## InAsF6 (space group R-3)
r2SCAN meta-GGA results
calculated band gap: 3.9 eV

## Ti4GeSi3 (space group P21/m), (100) surface
DFT (PBEsol) results
surface energy: 2.0 J/m2

## magnesium mercury sulfide Mg2Hg3S5 (space group I-4m2)
r²SCAN+rVV10 results
formation energy: -0.8 eV/atom

## lithium strontium germanide Li3Sr2Ge5 (space group Ibam)
r2SCAN meta-GGA results
calculated band gap: 0.0 eV

## Sr2Ge (distrontium germanide) (space group Fm-3m)
r2SCAN meta-GGA results
volume: 37 Å³/atom
expt.: Sr2Ge (Pnma): volume = 33.67 Å³/atom (diffraction)

## K4SeCl2 (space group I41/amd)
DD-r²SCANH with spin-orbit coupling results
excess of the least direct gap over the band gap by DD-r2SCANH: 0.04 eV

## NaLiTe (space group Pnma), (010) surface
r²SCAN+rVV10 results
semilocal ionisation energy: 4.79 eV
semilocal electron affinity: 1.57 eV

## Sr-Rh-Zn compound Sr2Rh2Zn (space group Immm), (0 0 1) facet
r2SCAN meta-GGA results
work function: 2.0 eV